DFT results

## monoclinic CsInTe2 (C2/c)
HSE06+D3 results
remark: it relaxed far from the starting structure
computed energy gap: 2.39 eV
expt.: CsInTe2 (I4/mcm): band gap = 2.16 eV

## tetragonal ordered In0.5Al0.5P (I-42d), geometry: r2SCAN
r2SCAN0 results
computed energy gap: 3.17 eV
expt.: In0.5Al0.5P (alloy, F-43m): smallest direct gap = 2.61 eV (film, 6e+17 carriers per cm³, p-type cladding layer in laser structure, photoreflectance)

## Be3Mn4Si3O12S (P-43n)
B3LYP results
computed energy gap: 5.00 eV

## rhombohedral AsI3 (R-3), r2SCAN+rVV10 optimized structure
HISS results
computed energy gap: 3.08 eV
expt.: band gap = 2.54 eV (single crystal, linear extrapolation to 0 K)

## monoclinic In6S7 (P2_1/m), geometry: r2SCAN
LC-ωPBE results
computed energy gap: 5.01 eV
expt.: band gap = 0.93 eV (optical band-edge spectroscopy)

## monoclinic HfO2, geometry: r2SCAN
r2SCAN0 results
computed energy gap: 6.81 eV
expt.: band gap = 5.7 eV (monoclinic)

## chalcopyrite ZnGeP2 (I-42d), on the r2SCAN structure
HSE06 results
computed energy gap: 1.89 eV
expt.: band gap = 2.2 eV (chalcopyrite, 298 K)

## CdCl2-type Cl2Ni
HSE06+D3 results
remark: D3 may have made this false
computed energy gap: 4.24 eV
expt.: band gap = 4.7 eV

## PbCl2-type S2Th (Pnma)
PBEsol results
computed energy gap: 0.74 eV

## orthorhombic CsCuS3Zr (Cmcm)
revTPSS results
computed energy gap: 0.64 eV
expt.: band gap = 1.42 eV (diffuse reflectance)

## tetragonal O4PY, geometry: r2SCAN
G0W0@r2SCAN results
computed energy gap: 9.23 eV
expt.: optical gap = 8.55 eV (powder, 7 K, exciton peak in VUV luminescence excitation spectrum)

## beta-AgI
r2SCAN+D4 results
computed energy gap: 1.86 eV
expt.: band gap = 2.8 eV (wurtzite, 300 K)